Computed values

trigonal BaSrAg2Sb2 (P-3m1) | r²SCAN | calculated band gap: 0.3 eV
tetragonal CaPt2AlSi (P4/nmm) | r²SCAN | calculated band gap: 0.0 eV
CsMoSeO6 (P312), on the lattice of CsMoTeO6 | r²SCAN | calculated band gap: 0.0 eV
Cu2Bi2O2SSe (P4mm) | r2SCAN+D3(BJ) | calculated band gap: 0.8 eV [observed: BiCuOS0.5Se0.5 (alloy, P4/nmm): band gap = 0.89 eV (infrared diffuse reflectance)]
orthorhombic Cd2Zn2SeTe3 (Fmm2), C2 atomic arrangement | HSE06 | calculated band gap: 1.6 eV
tetragonal CaAg2GeS4 (I-42m), -0.5% strain applied along the [001] axis | vdW-DF3-opt1 | calculated band gap: 0.0 eV
Cr3NiN (P-4m2), on the lattice of Cr3PtN | HSE12 | calculated band gap: 0.0 eV
trigonal Pb5SnS5Te (P3m1), -0.5% isotropic strain within the (0001) plane | HSE03 | calculated band gap: 0.2 eV
triclinic AgHg2GaSe2S2 (P1), with the lattice vectors of AgHg2InSe2S2 | HSE06 | calculated band gap: 0.8 eV
orthorhombic Rh2Pd7 (Fmmm) | HISS | calculated band gap: 0.0 eV
tetragonal AgBGeSe4 (I-4) | vdW-DF2 | calculated band gap: 0.7 eV
tetragonal Ru3Ni (P4/mmm) | HSE06 | calculated band gap: 0.0 eV